{"compound": "Hf2CoN", "space_group": "Cmcm", "system": "-0.8% uniaxial strain parallel to [010]", "method": "HSEsol", "volume [Å³/atom]": 13.4}
{"compound": "LuIr", "space_group": "P63/mmc", "method": "MACE-MPA-0 (machine-learned potential)", "remark": "doubtful: it relaxed to a cell whose proportions differ from the given one's by over 8%", "volume [Å³/atom]": 21.7, "experiment": "LuIr (Pm-3m): volume 18.46 Å³/atom (diffraction)"}